Simulation summary

Crystal	Space group	System	Method	Remark	Computed E_gap [eV]	experiment
tetragonal Bi2Mn2Ba(1 0 0) surface	I4/mmm	d_slab = 6.8 Å	HSE	not the ground state	0.0	-
tetragonal NiFe3Mn(1 1 0) surface	I4mm	d_slab = 5.9 Å	GGA-PBEsol	doubtful	0.0	-
rhombohedral Pd2MgSr(11-20) surface	R-3m	d_slab = 6.8 Å	HSE	-	0.0	-
CsO4Br	I41/amd	(001) surface, 11.1 Å film	HSE12s	-	6.4	-
MgLaAgSi2	I-4m2	(100) surface, 4.2 Å film	HSE	doubtful: the k-points may have missed a band edge, or a crossing of bands	0.2	-
orthorhombic AlPd2Ba(1 0 0) surface	Pmmn	d_slab = 6.5 Å	MS-PBEl	-	0.0	-
monoclinic ZnAgCr4Te5Se3	Cm	-	r²SCAN	-	0.0	-
hexagonal SnHgCa(11-20) surface	P63mc	d_slab = 9.6 Å	HSE	-	0.3	-
BaPdNiZn	R3m	(11-20) surface, 6.5 Å film	r²SCAN	-	0.0	-
Sr5NbV3O15	P3m1	-	GGA-PBEsol	-	1.7	-
Ti2GaC	R3m	(11-20) surface, 9.1 Å film	r²SCAN	-	0.0	-
monoclinic Ga3AlN3P	Pm	-	GGA-PBEsol	-	0.0	-
SrSn5	Immm	(010) surface, 10.4 Å film	GGA-PBEsol	-	0.0	-
InSbSe3	Pnma	(100) surface, 5.0 Å film	HSE	-	1.0	bulk InSbSe3 (Pnma): band gap = 0.92 eV (optical measurement)
monoclinic Bi2Si2O7	C2/m	-	DFT-LDA	-	2.3	-
tetragonal VW2Ta2C5(1 1 0) surface	I4/mmm	d_slab = 4.4 Å	HISS	-	0.0	-
tetragonal Zn3CuHf4(1 1 0) surface	P4/mmm	d_slab = 6.8 Å	BEEF-vdW	-	0.0	-
cubic Ga2ScLa(1 1 0) surface	Fm-3m	d_slab = 10.0 Å	HISS	-	0.0	-
monoclinic Mo3Se2S2Te2	Cm	-	DFT-LDA	-	0.5	-
tetragonal FeMn2B2(1 0 1) surface	P4/mbm	d_slab = 5.1 Å	PBEsol+SOC	-	0.0	-
In2Ga3P4As	Cm	(010) surface, 4.0 Å film	HISS+SOC	-	2.7	-
trigonal InCr2Cl6	P-31m	-	HSE	-	0.0	-
Pb5SnS6	P2/m	-	HSE	-	0.5	-
cubic InCaF6(0 0 1) surface	Fm-3m	d_slab = 8.6 Å	vdW-DF3-opt1	-	0.0	-
monoclinic ZnRh2La2	C2/c	-	PBEsol+DMFT	-	0.0	-
tetragonal CuRh5Fe4	P4/mmm	-	HISS	-	0.0	-
InPdMg3	-	(001)-cut slab, ca. 9 Å thick, in the ordered crystal's own setting, outermost In sites occupied by Sn	HSE	-	0.0	-
orthorhombic HfUCsTe5	Pmma	-	DFT-LDA	-	0.0	-
tetragonal GaZn2PN4(1 0 0) surface	I-4	d_slab = 8.9 Å	HSE	-	1.8	-
Pb7S5Se2	P-1	(110) surface, 8.2 Å film	HISS	-	1.9	-
monoclinic WNbS3Se	Pm	-	optB88-vdW	-	0.0	-
monoclinic WZnO4(0 1 0) surface	P21/c	d_slab = 9.3 Å	HSE	doubtful: the cells may differ in a second way, such as a distortion that only some of them made, so their differences needn't come from the stated change	4.6	-